Computed values

r²SCAN run on BaPI in Cc, (0 1 0) facet, 7.6 Å thick (remark: doubtful: the cells may differ in a second way, such as a distortion that only some of them made, so their differences needn't come from the stated change) finished: surface energy per unit area = -0.3 J m⁻²
BLYP run on AlGaN2 in Pmn2_1, germanium at the gallium position, site fraction 1/8 finished: theoretical width of the largest electronic gap close to E_F = 2.971 eV, theoretical gap between the highest occupied and lowest unoccupied levels = 0.000 eV
PBE+D3 run on AgCl, (001)-oriented slab, thickness ~11 Å, Li replacing the outermost Ag atoms finished: ionization potential (IP) = 5.5 eV
SevenNet-0 (machine-learned potential) run on HfOS in P2_13, (0 0 1) facet, 8.5 Å thick finished: surface energy per unit area = 1.2 J m⁻²
LDA run on Mn2CsP2 in I4/mmm, (1 0 1) facet, 7.4 Å thick (remark: doubtful: it includes the strain energy of another functional's geometry) finished: surface energy per unit area = 1.1 J m⁻²
LAK run on zincblende BN, (1 1 0) facet, 6.4 Å thick (remark: doubtful: it includes the strain energy of another functional's geometry) finished: surface energy per unit area = 2.9 J m⁻²
r²SCAN run on VNbTiHfO8 in Pm (remark: doubtful: it includes the strain energy of another functional's geometry) finished: ΔH_f = -3.2 eV/atom
r²SCAN run on NbHf3N4 in Pm-3m, zirconium at the hafnium position, Zr doping level: 16.7% finished: electronic density of states near the Fermi level (within about 0.4 eV) = 0.381 states/eV per atom
GGA-PBEsol run on CuCo in P4/mmm finished: density = 9.252 g/cm^3, avg. NN distance r_NN = 2.436 Å, average bond length from Cu to its 12 closest atoms = 2.498 Å, average bond length from Co to its 12 closest atoms = 2.498 Å
optB88-vdW run on Zn3S2Se in Imm2, (0 1 0) facet, 17.3 Å thick finished: ionization potential (IP) = 6.0 eV
LDA run on Ge8S4Te3Se in Cm finished: hole eff. mass (directional harmonic avg.) = 0.751 m0
GGA-PBE run on Ga3In3P2Sb4 in P2, neutral vacancy on the phosphorus sublattice (site 2 of 2), 24-atom cell, chemical potentials of the pure elements (remark: doubtful) finished: formation energy = 1.5 eV
GGA-PBEsol run on Pd, (10-10)-oriented slab, thickness ~9 Å, Ni replacing the outermost Pd atoms finished: avg. NN distance r_NN = 2.493 Å, vertical distance between the top and bottom atoms = 6.533 Å, distance from a substituted site to the nearest host atom in the film = 2.493 Å
LDA run on rocksalt PbSe in Fm-3m, (1 1 0) facet, 19.8 Å thick finished: electron affinity (EA) = 4.6 eV; vs experimental value: PbSe (Fm-3m): electron affinity = 4.2 eV
GGA-PBEsol run on NbTaN2 in Imm2, (1 0 0) facet, 7.3 Å thick finished: work function Φ = 4.3 eV
GGA-PBE run on ilmenite-type LiTaO3 in R-3 finished: lattice constant a = 5.255 Å, unit-cell edge length c = 14.46 Å, density = 6.795 g/cm^3, avg. NN distance r_NN = 1.973 Å, minimum atomic pair distance r_min = 1.926 Å; vs experimental value: LiTaO3 (3m, R3c): density = 7.45 g/cm³ (single crystal)
GFN1-xTB (tight binding) run on Al2InP3 in P3m1 finished: single-crystal elastic constant C44 = 27.09 GPa
WC run on MgZnSSe in I212121 (remark: doubtful: it includes the strain energy of another functional's geometry) finished: ΔH_f = -1.0 eV/atom
PW91 run on EuMg in Pm-3m, (1 1 0) facet, 11.3 Å thick finished: magnetization M = 3.6 μB/atom
GGA-PBE run on Zn3MgO4 in P-43m finished: density = 4.810 g/cm^3, avg. NN distance r_NN = 1.991 Å, lattice constant a = 4.614 Å, average bond length from Zn to its 4 closest atoms = 2.002 Å, average bond length from Mg to its 4 closest atoms = 1.984 Å
GGA-PBEsol run on AlGaO3 in R3c, (11-20) facet, 9.8 Å thick finished: electron affinity (EA) = 4.8 eV
GGA-PBEsol run on FeSc2O3S in P-6m2, antimony at the sulfur position, site fraction 1/4 finished: electronic density of states near the Fermi level (within about 0.4 eV) = 0.312 states/eV per atom, spin polarization P close to the Fermi level = -49.96 %, total spin magnetic moment of the cell = 15.05 μB, maximum site-projected spin moment = 3.475 μB
GGA-PBE run on Li2CuO2 in Immm finished: ΔH_f = -1.4 eV/atom; vs experimental value: formation enthalpy = -780.6 kJ/mol (powder, 298 K, HCl solution calorimetry at room temperature)
GGA-PBE run on In in Im-3m, (1 1 0) facet, 21.5 Å thick finished: electronic density of states near the Fermi level (within about 0.2 eV) = 0.454 states/eV per atom